Simulation summary

Task: estimate the PET-OMAD-S (machine-learned potential) result for Hf2ZrNbN4 in Cmmm (-3% uniaxial strain along [001]).
Answer: volume per atom 11 Å3/atom

Task: estimate the PBE result for Y4Fe3B6 in R-3m, no. 166.
Answer: volume per atom 14 Å3/atom

Q: What does SevenNet-l3i5 (machine-learned potential) give for Bi2RuAlO6 in R-3?
A: The volume per atom is 12 Å3/atom.

Task: estimate the PBEsol result for potassium chromite in C2/m, no. 12 (-2% (100) biaxial strain).
Answer: volume per atom 11 Å3/atom
In experiments on unstrained KCrO2 (R-3m), the volume is 11.97 Å³/atom (diffraction).